First-principles data

Calculations on trigonal Na3Cl2I (10-10) [No. 164] (t_film = 11.0 Å) with HSE06 hybrid DFT yield a computed VBM–CBM gap of 4.11 eV.
Calculations on monoclinic Al2Ga4As3I3 [No. 8] with PBEsol+D3(BJ) yield a N(E) within ~0.4 eV of EF of 0.179 states/eV per atom.
With GGA-PBE, we obtain for rhombohedral ZnSiPAs (11-20) [No. 160] (t_film = 7.8 Å) a computed direct gap Eg,dir of 0.254 eV.
With r2SCAN meta-GGA, we obtain for monoclinic Hf2TiN3 (100) [No. 12] (t_film = 19.9 Å) (remark: doubtful: it includes the strain energy of another functional's geometry) a surface energy of 1.79 J m-2.
With DFT-LDA, we obtain for orthorhombic ZrNiSi2 (100) [No. 31] (t_film = 3.8 Å) (remark: doubtful: it includes the strain energy of another functional's geometry) a surface energy of 1.85 J m-2.
Calculations on monoclinic NbWGe2Si2 (100) [No. 12] (t_film = 8.1 Å) with GGA-PBEsol yield a vacuum work function of 4.29 eV.
With SevenNet-0 (machine-learned potential), we obtain for a neutral carbon interstitial in hexagonal Ti5Ge3 [No. 193] (32-atom simulation cell, Ti-rich chemical potentials) an E_f of -2.15 eV.
With GGA-PBE, we obtain for monoclinic Al3Sc4N7 [No. 12] a mean bond length at the Al site for 6-fold coordination of 2.119 Å.
With PET-MAD-S 1.6 (machine-learned potential), we obtain for a neutral missing tellurium atom (next to 2 Bi) in monoclinic BiSb3Te6 [No. 8] (relative to the pure elements, supercell of 30 atoms) (remark: doubtful: it includes the strain energy of another functional's geometry) an E_f of 1.03 eV.
Calculations on orthorhombic TiSi (010) [No. 65] (t_film = 8.2 Å) with r2SCAN meta-GGA yield a N(E) within ~0.2 eV of EF of 0.756 states/eV per atom.
Calculations on hexagonal TiNbAlC [No. 187] with GGA-PBEsol yield a cell volume per atom of 13.9 Å^3/atom.
With PBE+D3(BJ), we obtain for hexagonal ordered CaCl1.5Br0.5 (11-20) [No. 187] (t_film = 11.8 Å) an electron affinity χ of 2.01 eV.
Calculations on a 2D sheet of trigonal Pd3P2S8 [No. 164] (1-layer-thick film) with HSE06@PBE yield a computed VBM–CBM gap of 2.97 eV. When Pd3P2S8 (P-3m1) is measured, the optical gap is 2.57 eV (nanostructure, 2 layers, UV-Vis absorption onset).
Calculations on GaP (110) (t_film = 11.7 Å) with PBE0@PBE yield a VBM depth below vacuum of 6.11 eV. Experimentally, it has an ionisation energy of 6.01 eV ((110) face).
Calculations on trigonal ordered Cd0.5Hg0.5Te (11-20) [No. 156] (t_film = 6.8 Å) with DFT-LDA yield an electron affinity χ of 4.06 eV.
With GGA-PBE, we obtain for a neutral missing hafnium atom in trigonal HfSnSSe3 [No. 156] (relative to the pure elements, supercell of 24 atoms) (remark: doubtful: it includes the strain energy of another functional's geometry) an E_f of 6.94 eV.
With GGA-PBEsol, we obtain for B1 ScN (110) (t_film = 12.8 Å) a VBM depth below vacuum of 3.37 eV.
Calculations on the (010) surface of Ta3CN2 [Amm2] (13.7 Å film) with DFT-LDA (remark: doubtful: it includes the strain energy of another functional's geometry) yield a surface energy of 3.80 J m-2.
Calculations on the (001) surface of orthorhombic PtSi [Pnma] (11.8 Å film) with GGA-PBEsol yield a surface energy of 1.71 J m-2.
With HSE06 hybrid DFT, we obtain for monoclinic InAl3AsBi3 (010) [No. 8] (t_film = 4.4 Å) an electron affinity χ of 3.32 eV.
With vdW-DF-cx, we obtain for Si (001) (13.7 Å layer with hydrogen surface passivation) a VBM depth below vacuum of 4.97 eV.
With MACE-MPA-0 (machine-learned potential), we obtain for MoPt2-type VNi2 a cell volume per atom of 11.6 Å^3/atom. Experimentally, VNi2 (Immm) has a volume of 11.57 Å³/atom (diffraction).
Calculations on monoclinic ordered Ga0.25Al0.75N (010) [No. 8] (t_film = 6.3 Å) with HSE06@PBE yield a VBM depth below vacuum of 6.76 eV.
Calculations on tetragonal ordered PbS0.25Se0.75 [No. 123] with HSE06 hybrid DFT yield a computed VBM–CBM gap of 0.65 eV.
With DFT-LDA, we obtain for trigonal VMoN2 (10-10) [No. 164] (t_film = 9.7 Å) a N(E) within ~0.2 eV of EF of 0.499 states/eV per atom.
With PET-MAD-S 1.6 (machine-learned potential), we obtain for a neutral Mo-on-Ti antisite in TiMoN2 [P-3m1] (36-atom cell, from the pure elements) an E_f of 2.40 eV.
Calculations on tetragonal GaIn2PAs2 (100) [No. 119] (t_film = 6.3 Å) with GGA-PBE yield an average nearest-neighbour interatomic distance of 2.547 Å, a z_max − z_min of the slab's atomic positions of 4.771 Å and a shortest nearest-neighbor distance of 2.491 Å.
Calculations on gallium-site silicon in a sheet of GaSe (1 of 18 replaced) with GGA-PBE (remark: doubtful) yield a net μ_spin per cell of 0.428 μB and a maximum site-projected spin moment of 0.020 μB.
Calculations on silicon-site germanium (10-fold site) in rhombohedral RuPdSi4 [No. 166] (1 of 16 replaced) with r2SCAN meta-GGA yield a N(E) within ~0.4 eV of EF of 0.346 states/eV per atom.
Calculations on monoclinic Cd9Zn2HgS12 [No. 8] with Stillinger-Weber (force field) yield a Voigt–Reuss–Hill shear modulus of 37.93 GPa, an aggregate Young's modulus Y (VRH) of 95.04 GPa, a largest normal-mode wavenumber at the simulation cell's Brillouin-zone center of 420.0 1/cm, an alloy formation enthalpy from the Cm parent compounds Cd3ZnS4 and Cd3HgS4 of -0.956 meV per atom, an isotropic Poisson ratio (VRH) of 0.253 and a polycrystalline longitudinal sound velocity of 4.794 km s⁻¹.
Calculations on the (11-20) surface of delafossite CuInO2 [R-3m] (9.9 Å film) with MACE-MPA-0 (machine-learned potential) yield a surface energy of 0.82 J m-2.
With GGA-PBE, we obtain for orthorhombic Fe2PtPd (110) [No. 47] (t_film = 8.8 Å) an average nearest-neighbour interatomic distance of 2.630 Å, a z_max − z_min of the slab's atomic positions of 6.625 Å and a shortest nearest-neighbor distance of 2.611 Å.